M'-LuTaO<sub>4</sub> (P2/c) was studied in GGA-PBEsol, where its formation energy equals -3.32 eV per atom. Ti<sub>2</sub>VSi<sub>2</sub> (P4/mbm) was studied in GGA-PBEsol, where its density of states within about 0.2 eV of the Fermi level equals 0.546 states/eV per atom. Within MACE-MPA-0 (machine-learned potential), FePt<sub>6</sub>Au (P4/mmm) (remark: without LO-TO splitting) is found to have a highest zone-center phonon frequency of 196 cm⁻¹. In<sub>3</sub>B<sub>2</sub>SbAs<sub>4</sub> (Imm2) (-1.2% uniaxial strain along [100]) was studied in r²SCAN, where its computed band gap equals 0.00 eV. Within GGA-PBEsol, rhombohedral K2InBiI6 (R3) is found to have a formation energy of -1.04 eV per atom. IrCoAl<sub>2</sub> (P4/mmm) (+1% biaxial strain in the (001) plane) was studied in MS1, where its net magnetic moment equals 0.10 μB per atom. ZrPd2Ga (Fm-3m) was studied in HSE, where its density of states within about 0.2 eV of the Fermi level equals 0.486 states/eV per atom and its mean Fermi velocity equals 5.395 10⁵ m/s. PbSnO3 (Fd-3m) (at 6 GPa) was studied in r²SCAN, where its volume equals 14.4 Å³ per atom. As measured, PbSnO3 (Fd-3m) at ambient pressure has a volume of 15.39 Å³/atom (diffraction).